Computed values

Fe$_2$C (I4/mcm, no. 140) by GGA-PBEsol (remark: without LO-TO splitting) → highest-frequency Γ mode without LO–TO splitting 473 1/cm
WMoRuPt (Ama2, no. 40) by SevenNet-0 (machine-learned potential) (remark: without LO-TO splitting) → highest-frequency Γ mode without LO–TO splitting 275 1/cm
MgYAu2Hg2 (P-3m1), on the lattice of MgYAu2Zn2 by r²SCAN (remark: without LO-TO splitting) → highest-frequency Γ mode without LO–TO splitting 242 1/cm
SnGeSi4 (Cm) by PET-OMat-S (machine-learned potential) (remark: without LO-TO splitting) → highest-frequency Γ mode without LO–TO splitting 488 1/cm
HgSiF6 (R-3) by PET-MAD-S 1.6 (machine-learned potential) (remark: without LO-TO splitting) → highest-frequency Γ mode without LO–TO splitting 684 1/cm
AgCuZnSiSe4 (I-4) by PET-OMat-S (machine-learned potential) (remark: without LO-TO splitting) → highest-frequency Γ mode without LO–TO splitting 380 1/cm
KScPo$_2$ (P6$_3$/mmc, no. 194) by r²SCAN (remark: without LO-TO splitting) → highest-frequency Γ mode without LO–TO splitting 226 1/cm
BeCdSeTe (Pmm2, no. 25), +1% biaxial strain in the (100) plane by r²SCAN (remark: without LO-TO splitting) → highest-frequency Γ mode without LO–TO splitting 453 1/cm
Al$_2$O$_3$ (P6$_3$/mmc, no. 194), at 8 GPa by GGA-PBEsol (remark: without LO-TO splitting) → highest-frequency Γ mode without LO–TO splitting 883 1/cm; vs expt.: Al2O3 (corundum, R-3c) at ambient pressure: highest zone-centre phonon 751 cm⁻¹ (ceramic, Raman backscattering)
Ge4C (R3m), +1% biaxial strain in the (0001) plane by PET-OMat-S (machine-learned potential) (remark: without LO-TO splitting) → highest-frequency Γ mode without LO–TO splitting 599 1/cm
Rh$_2$Ga$_2$Ge (P-3m1, no. 164) by HSE (remark: without LO-TO splitting) → highest-frequency Γ mode without LO–TO splitting 235 1/cm
Z-phase TaCrN (P4/nmm, no. 129) by DFT-LDA (remark: without LO-TO splitting) → highest-frequency Γ mode without LO–TO splitting 606 1/cm
Ga$_2$AlAs$_3$ (I-4m2, no. 119), at 1.5 GPa by GGA-PBEsol (remark: without LO-TO splitting) → highest-frequency Γ mode without LO–TO splitting 381 1/cm
InGa$_2$Ge (P4/mmm, no. 123) by HSE (remark: without LO-TO splitting) → highest-frequency Γ mode without LO–TO splitting 138 1/cm
YZrSnC (P-3m1, no. 164) by GGA-PBEsol (remark: without LO-TO splitting) → highest-frequency Γ mode without LO–TO splitting 525 1/cm
SrCuIn$_2$Ge (I4mm, no. 107), on the lattice of SrAuIn2Ge by r²SCAN (remark: without LO-TO splitting) → highest-frequency Γ mode without LO–TO splitting 180 1/cm
AgIn$_4$AlTe$_8$ (P-42m, no. 111) by PET-OMAD-S (machine-learned potential) (remark: without LO-TO splitting) → highest-frequency Γ mode without LO–TO splitting 309 1/cm
rocksaline MgMoN$_2$, +4.5% biaxial strain in the (10-10) plane, other dimensions held by vdW-DF3-opt1 (remark: without LO-TO splitting) → highest-frequency Γ mode without LO–TO splitting 700 1/cm
YScIrZn (F-43m, no. 216) by HSE (remark: without LO-TO splitting) → highest-frequency Γ mode without LO–TO splitting 220 1/cm
SrCu (R-3m, no. 166), -1% uniaxial strain along [0001] by r²SCAN (remark: without LO-TO splitting) → highest-frequency Γ mode without LO–TO splitting 173 1/cm
TaRuCo (P6$_3$/mmc, no. 194), at 6 GPa by GGA-PBEsol (remark: without LO-TO splitting) → highest-frequency Γ mode without LO–TO splitting 281 1/cm
Ca2Cu2Ge2C (C2/m) by r²SCAN (remark: without LO-TO splitting) → highest-frequency Γ mode without LO–TO splitting 763 1/cm
AlGa3TiO8 (Cm), at 5 GPa by r²SCAN (remark: without LO-TO splitting) → highest-frequency Γ mode without LO–TO splitting 840 1/cm
Zr2AgAl (P4/mmm), +1% uniaxial strain along [110] by HSE (remark: without LO-TO splitting) → highest-frequency Γ mode without LO–TO splitting 298 1/cm
ordered In$_{0.25}$Ga$_{0.25}$Al$_{0.5}$N (I-42m, no. 121), -2.4% biaxial strain in the (001) plane by PET-OMat-S (machine-learned potential) (remark: without LO-TO splitting) → highest-frequency Γ mode without LO–TO splitting 670 1/cm
TaRuRhAl (I-4m2, no. 119) by PET-OMAD-S (machine-learned potential) (remark: without LO-TO splitting) → highest-frequency Γ mode without LO–TO splitting 303 1/cm
Zr2S3Te (P3m1), on the lattice of Sn2S3Te by r²SCAN+rVV10 (remark: without LO-TO splitting) → highest-frequency Γ mode without LO–TO splitting 327 1/cm
RuNi$_8$ (I4/mmm, no. 139) by r²SCAN (remark: without LO-TO splitting) → highest-frequency Γ mode without LO–TO splitting 281 1/cm
corundum-type In$_2$S$_3$ by PET-OMAD-S (machine-learned potential) (remark: without LO-TO splitting) → highest-frequency Γ mode without LO–TO splitting 334 1/cm; vs expt.: In2S3 (beta, I41/amd): highest zone-centre phonon 368 cm⁻¹ (300 K, Raman)
Sc$_2$IrCu (Fm-3m, no. 225) by MACE-MPA-0 (machine-learned potential) (remark: without LO-TO splitting) → highest-frequency Γ mode without LO–TO splitting 210 1/cm
Ag$_4$Al$_3$ (Immm, no. 71), -2% biaxial strain in the (001) plane by PET-MAD-S 1.6 (machine-learned potential) (remark: without LO-TO splitting) → highest-frequency Γ mode without LO–TO splitting 282 1/cm
Sn$_3$NO$_4$F$_3$ (R3, no. 146) by r²SCAN (remark: without LO-TO splitting) → highest-frequency Γ mode without LO–TO splitting 1356 1/cm